Simulation summary

When AlAs4Ga2In (R3m) is calculated with DFT-PBEsol, the volume is 24.1 Å³/atom.
Experiment gives CoC2N2S2 (C2/m) an ordered moment of 3.018 μB (for Co, 1.5 K, powder neutron diffraction). When CoC2N2S2 (P-1) is calculated with r2SCAN+rVV10, the hole mass (harmonic mean over directions) is 1.270 m_e, the shear modulus (Hill average) is 15.89 GPa, the Young's modulus (Hill average) is 40.60 GPa, the highest zone-centre vibration of the computed cell is 2197 cm⁻¹, the largest spin moment on one atom is 0.968 μB and the Poisson's ratio (Hill average) is 0.278.
Experimentally, InP (F-43m) has a thermal conductivity of 0.68 W/(cm K) (300 K, n-type). When zinc-blende InP (F-43m) is calculated with PET-OMAD-S (machine-learned potential), the mean lattice thermal conductivity at 300 K is 60.96 W/(m K) and the mean lattice thermal conductivity at 300 K with a single isotope of each element is 61.58 W/(m K).
When AsBr5Cs2 (I4mm) is calculated with BLYP (remark: doubtful), the hole mass (harmonic mean over directions) is 3.330 m_e.
We ran DFT-r2SCAN on Ge2Ni6Si (P-62m) (-1% (0001) biaxial strain) and found that its density of states within about 0.2 eV of the Fermi level is 0.281 states/eV per atom.
We ran DFT-r2SCAN on AlPdTe4 (C2/m) (-2.4% biaxial strain parallel to (001), zero out-of-plane strain) and found that its lowest optical phonon at the zone centre (negative if imaginary) is 66.88 cm⁻¹.
When HV (Cccm) (with the lattice vectors of TaH) is calculated with DFT-PBEsol, the electron-phonon coupling constant λ is 0.556 and the electrons' mean free path at 300 K is 3.178 nm.
We ran DFT-r2SCAN on ClCs4I4Tl (I4) (uniaxial strain ε = +0.8% along [100]) (remark: without LO-TO splitting) and found that its highest zone-center phonon is 105 cm-1.